DFT results

Calculations on SiSe2 (space group P-3m1) (-1% uniaxial strain along [11-20]) with HSE06+D3 yield a lattice parameter a of 3.455 Å, a c lattice constant of 6.266 Å, a ρ of 4.799 g/cm^3, an average distance from each atom to its closest neighbor of 2.435 Å, a shortest bond length from Se to its first coordination sphere of 2.435 Å and a first-shell Se bond distance (max.) of 2.450 Å. Experiment gives unstrained SiSe2 (Ibam) a density of 3.65 g/cm³.
Calculations on Zr$_6$CN$_4$O (space group No. 5) (under biaxial strain of +1.5% in the (001) plane) with DFT-r2SCAN yield a lattice parameter a of 5.727 Å, a unit-cell parameter b of 9.939 Å, a c lattice constant of 5.604 Å, a ρ of 6.987 g/cm^3, an average distance from each atom to its closest neighbor of 2.264 Å and a shortest bond length from C to its first coordination sphere of 2.243 Å.
Calculations on sulfur (space group No. 15) (under biaxial strain of +1.5% in the (100) plane) with HSE06+D3 yield a lattice parameter a of 12.67 Å, a unit-cell parameter b of 10.68 Å, a c lattice constant of 8.841 Å, a ρ of 1.879 g/cm^3, an average distance from each atom to its closest neighbor of 2.027 Å and a shortest bond length from S to its first coordination sphere of 2.019 Å. When unstrained S (rhombic α, Fddd) is measured, the density is 2.07 g/cm³ (293 K).
Calculations on Ga$_2$Al$_2$AsSb$_3$ (space group No. 5) with DFT-r2SCAN yield a lattice parameter a of 13.49 Å, a unit-cell parameter b of 6.040 Å, a c lattice constant of 6.039 Å, a ρ of 4.781 g/cm^3, an average distance from each atom to its closest neighbor of 2.549 Å and a conventional unit cell angle β of 116.6 deg.
With r2SCAN+D3(BJ), we obtain for C$_{16}$H$_{16}$N$_2$O$_4$ (space group No. 2) a lattice parameter a of 6.664 Å, a unit-cell parameter b of 7.504 Å, a c lattice constant of 8.081 Å, a ρ of 1.461 g/cm^3 and an average distance from each atom to its closest neighbor of 1.142 Å. As measured, it has a = 6.719, b = 7.694, c = 8.246 Å (single crystal, 173 K, single-crystal X-ray diffraction, on the paper's own axes).
Calculations on LaCoAl$_2$ (space group No. 63) with DFT-PBE yield a lattice parameter a of 4.121 Å, a unit-cell parameter b of 16.28 Å and a c lattice constant of 9.416 Å.
With DFT-r2SCAN, we obtain for YLuSb (space group No. 129) a lattice parameter a of 4.419 Å, a c lattice constant of 8.363 Å, a ρ of 7.844 g/cm^3 and an average distance from each atom to its closest neighbor of 3.126 Å.
Calculations on V5Rh6Ni (space group Immm) (-2% uniaxial strain along [100]) with DFT-r2SCAN yield a lattice parameter a of 3.779 Å, a unit-cell parameter b of 7.207 Å, a c lattice constant of 11.55 Å, a ρ of 9.831 g/cm^3, an average distance from each atom to its closest neighbor of 2.577 Å and a shortest bond length from Ni to its first coordination sphere of 2.571 Å.
With DFT-r2SCAN, we obtain for WTiSe$_4$ (space group No. 65) a lattice parameter a of 8.644 Å, a unit-cell parameter b of 8.838 Å, a c lattice constant of 3.473 Å, a ρ of 6.854 g/cm^3 and an average distance from each atom to its closest neighbor of 2.493 Å.
Calculations on Hf3SiO (space group Cmcm) with DFT-r2SCAN yield a lattice parameter a of 3.430 Å, a unit-cell parameter b of 10.96 Å, a c lattice constant of 8.351 Å, a ρ of 12.26 g/cm^3, an average distance from each atom to its closest neighbor of 2.345 Å and a shortest bond length from Hf to its first coordination sphere of 2.181 Å.
With DFT-PBEsol, we obtain for CrFe$_5$Al$_4$ (space group No. 123) (under uniaxial strain of +2.25% in the [001] direction) a lattice parameter a of 2.791 Å, a c lattice constant of 14.58 Å, a ρ of 6.421 g/cm^3, an average distance from each atom to its closest neighbor of 2.434 Å, a shortest bond length from Al to its first coordination sphere of 2.449 Å and a first-shell Al bond distance (max.) of 2.916 Å.
Calculations on Li2CdGe (space group Fm-3m) with DFT-PBEsol yield a lattice parameter a of 6.342 Å, a ρ of 5.179 g/cm^3 and an average distance from each atom to its closest neighbor of 2.746 Å.
Calculations on C$_2$H$_8$MgN$_2$O$_4$Se$_2$ (space group No. 14) (P = 8 GPa) with HSE06+D3 yield a lattice parameter a of 6.956 Å, a unit-cell parameter b of 9.182 Å, a c lattice constant of 5.958 Å, a ρ of 2.760 g/cm^3, an average distance from each atom to its closest neighbor of 1.153 Å and a mean first-shell distance at the Se site of 1.760 Å.
Calculations on MgLa$_2$CoO$_6$ (space group No. 148) with DFT-r2SCAN yield a lattice parameter a of 5.473 Å, a c lattice constant of 13.16 Å, a ρ of 6.668 g/cm^3, an average distance from each atom to its closest neighbor of 2.003 Å, a shortest bond length from Co to its first coordination sphere of 1.872 Å and a first-shell Co bond distance (max.) of 1.872 Å.
With DFT-PBEsol, we obtain for MnFe$_3$PtNi (space group No. 6) a lattice parameter a of 4.192 Å, a unit-cell parameter b of 2.721 Å, a c lattice constant of 6.211 Å, a ρ of 11.32 g/cm^3, an average distance from each atom to its closest neighbor of 2.409 Å and a conventional unit cell angle β of 99.41 deg.
Calculations on Ca$_4$FeNi$_2$C$_5$ (space group No. 12) (under biaxial strain of +3% in the (001) plane) with DFT-PBEsol (remark: not the ground state) yield a lattice parameter a of 11.31 Å, a unit-cell parameter b of 3.846 Å, a c lattice constant of 9.471 Å, a ρ of 3.471 g/cm^3, an average distance from each atom to its closest neighbor of 1.893 Å and a shortest bond length from Ca to its first coordination sphere of 2.535 Å.
Calculations on GaBNAs (space group No. 35) with rVV10 yield a lattice parameter a of 3.340 Å, a unit-cell parameter b of 7.570 Å, a c lattice constant of 5.741 Å, a ρ of 3.877 g/cm^3 and an average distance from each atom to its closest neighbor of 1.687 Å.
With DFT-r2SCAN, we obtain for AuVO$_2$ (space group No. 166) (P = 15 GPa) a lattice parameter a of 2.753 Å, a c lattice constant of 20.02 Å, a ρ of 10.61 g/cm^3, an average distance from each atom to its closest neighbor of 2.010 Å and an average O-site bond length (4 nearest neighbors) of 2.010 Å.
With HSE06+D3, we obtain for C$_6$H$_{10}$F$_6$N$_2$Si (space group No. 13) (P = 2 GPa) a lattice parameter a of 5.368 Å, a unit-cell parameter b of 10.86 Å, a c lattice constant of 9.090 Å, a ρ of 1.940 g/cm^3, an average distance from each atom to its closest neighbor of 1.259 Å and a shortest bond length from C to its first coordination sphere of 1.079 Å.
With DFT-PBEsol, we obtain for neptunium trichloride (space group No. 176) (under uniaxial strain of +1% in the [0001] direction) a lattice parameter a of 7.253 Å, a c lattice constant of 4.236 Å, a ρ of 5.910 g/cm^3, an average distance from each atom to its closest neighbor of 2.858 Å, a shortest bond length from Cl to its first coordination sphere of 2.858 Å and a first-shell Cl bond distance (max.) of 2.859 Å. In the lab, unstrained NpCl3 (P63/m) shows a density of 5.58 g/cm³. In the lab, unstrained NpCl3 (hexagonal, P63/m) shows a = 7.42, c = 4.282 Å.
Calculations on Sr2Nb2O7 (space group Cmc21) (-2% uniaxial strain along [100]) with DFT-r2SCAN yield a lattice parameter a of 3.885 Å, a unit-cell parameter b of 27.00 Å, a c lattice constant of 5.813 Å, a ρ of 5.153 g/cm^3, an average distance from each atom to its closest neighbor of 2.005 Å and a shortest bond length from Sr to its first coordination sphere of 2.461 Å. When Sr2Nb2O7 (Cmc21) is measured, a = 3.933, b = 26.726, c = 5.683 Å (diffraction, on the paper's own axes). When unstrained Sr2Nb2O7 (Cmc21) is measured, the density is 5.206 g/cm³ (from XRD lattice parameters).
With DFT-HSE06, we obtain for Rb$_2$LiCrI$_6$ (space group No. 164) a lattice parameter a of 8.113 Å, a c lattice constant of 7.083 Å, a ρ of 4.077 g/cm^3 and an average distance from each atom to its closest neighbor of 2.995 Å.
Calculations on ordered Hf$_{0.5}$Ti$_{0.5}$Rh$_3$ (space group No. 123) (under biaxial strain of +1.2% in the (001) plane) with DFT-r2SCAN yield a lattice parameter a of 5.550 Å, a c lattice constant of 3.808 Å, a ρ of 11.94 g/cm^3, an average distance from each atom to its closest neighbor of 2.716 Å, a shortest bond length from Hf to its first coordination sphere of 2.772 Å and a first-shell Hf bond distance (max.) of 2.775 Å.
With DFT-r2SCAN, we obtain for pyrite-type PbO2 (space group Pa-3) (+2% uniaxial strain along [111]) a lattice parameter a of 5.394 Å, a ρ of 10.13 g/cm^3, an average distance from each atom to its closest neighbor of 2.192 Å, a shortest bond length from Pb to its first coordination sphere of 2.183 Å, a first-shell Pb bond distance (max.) of 2.228 Å and an average lateral strain of -0.560 %. In experiments on unstrained PbO2 (tetragonal, P42/mnm), the density is 9.38 g/cm³.